Crystal; Space group; Case; Method; Remark; Result; measured
Ag16Cu8ReP7Se32; P1; -; r²SCAN; -; magnetic moment 0.00 μ_B/atom; -
MnVO4; Cmcm; -; r2SCAN+U; -; E_f -2.19 eV per atom; -
Rh2Zr4N(210) surface; Fd-3m, cubic; -; GGA-PBEsol; -; γ_surf 2.24 J/m²; -
HgGeN2; Pna2_1, orthorhombic; -; HSE; -; "theoretical direct band gap 1.22 eV; density 9.33 g/cc; E_compound − E_competing phases 419 meV per atom"; -
InNi6Te2; I4mm, tetragonal; -; the RPA on formation and cohesion (on r2SCAN's orbitals); -; cohesive energy in the random-phase approximation 3.74 eV per atom; -
BaMnB2O5; P21/c; -; r2SCAN+U; -; "shear modulus 34 GPa; E-modulus 89 GPa"; -
Ir2CeB(20-21) surface; P6_222, hexagonal; -; r²SCAN; -; γ_surf 1.64 J/m²; -
PdSbO4; I4_1md, tetragonal; -; r²SCAN; -; "shear modulus 66 GPa; E-modulus 178 GPa"; -
Nb13Ti3; Pm-3m, cubic; -; r²SCAN; -; "shear modulus 20 GPa; E-modulus 57 GPa"; -
RhNi3Si8(110) surface; Pm-3m, cubic; nonmagnetic calculation; RPBE; -; γ_surf 1.03 J/m²; -
Sn2AuPtBa(100) surface; P4/nmm, tetragonal; -; r²SCAN; -; γ_surf 0.76 J/m²; -
AgSr2O2Cl; R-3m, rhombohedral; -; an estimate of Ce³⁺'s light (PBEsol ΔSCF and a learned potential's force constants, scaled to measurement); -; predicted energy of the 5d–4f luminescence of Ce³⁺ 2.30 eV; -
SnAgYSb(111) surface; P4/nmm, tetragonal; -; r²SCAN; -; work function φ 4.11 eV; -
Zn16Si16Sb31N; P1, triclinic; nonmagnetic calculation; HSEsol; -; atomic volume 26.3 Å^3/atom; -
Al2SiS; I-42d; -; r2SCAN+rVV10; -; K0 73 GPa; -
Hf4CuN3(01-15) surface; R-3m, rhombohedral; -; r²SCAN; perhaps lowered by a distortion; γ_surf 1.86 J/m²; -
AlVFe2; Fm-3m, cubic; -; GGA-PBEsol; -; "density 7.02 g/cc; E_compound − E_competing phases -104 meV per atom; DOS(EF) 0.07 per eV per atom"; -
chalcopyrite GaCuTe2; -; -; derived from HSE06, and from the study of doping limits (r2SCAN+rVV10, against HSE06's band edges); -; Fermi energy range ΔEF between the two doping limits 1.04 eV; -
SnHgAg2Se3S(011) surface; P1, triclinic; -; r2SCAN+rVV10; -; γ_surf 0.41 J/m²; -
Ca9Ge3O2; P-3m1, trigonal; -; r²SCAN; -; atomic volume 23.0 Å^3/atom; -
Zr3Ga2; P4/mbm; (101) surface; r²SCAN; -; work function φ 3.69 eV; -
In2Ba3O6; Pmc2_1, orthorhombic; -; HSE; -; theoretical energy band gap 3.16 eV; In2Ba3O6 (tetragonal, I4/mmm): band gap 2.8 eV (powder)
CuSeO3; P-1, triclinic; -; r²SCAN; -; K0 25 GPa; -
Hf2Sb3Te(20-1) surface; Cm, monoclinic; -; r²SCAN; -; meta-GGA (r2SCAN) adsorption energy for *F -1.309 eV; -
SrAs2O6; P-31m; -; r2SCAN+rVV10; -; magnetic moment 0.00 μ_B/atom; -
V3SiC2; P6_3/mmc, hexagonal; F interstitial; r²SCAN; -; "Eb of one added F atom 0.94 eV; lattice volume expansion due to a single fluorine interstitial 12.0 Å3; change in total magnetic moment of the cell on adding one F atom 5.74 μ_B"; -
Sn4ZnCa23O32; Cmmm, orthorhombic; -; GGA-PBEsol; -; K0 107 GPa; -
antifluorite Mg2Si(111) surface; -; -; r2SCAN+rVV10; -; "electron affinity (semilocal DFT) 2.88 eV; semilocal ionization energy 3.28 eV"; -
TiK2TeS2; Cmcm, orthorhombic; -; r2SCAN+rVV10; -; "density 3.12 g/cc; E_compound − E_competing phases -22 meV per atom; E_coh 4.04 eV per atom"; -
layered perovskite TiLaNaO4(001) surface; -; -; the study of adsorption in HSE06 (starting from r2SCAN's structures); -; HSE06 adsorption energy of OH 2.41 eV; -
Ba2Ca4Co6I3; P-6m2; -; r²SCAN; -; "density 4.98 g/cc; E_compound − E_competing phases 156 meV per atom; E_coh 3.44 eV per atom; DOS(EF) 0.36 per eV per atom"; -
TaCo2Se2; Pnma, orthorhombic; -; r2SCAN+rVV10; the magnetic order is undecided; "largest atomic magnetic moment 1.04 μ_B; magnetization 0.00 T; absolute spin polarisation at the Fermi level 0.00 %; energy advantage of parallel spin alignment over the best alternative arrangement -13 meV per magnetic atom"; -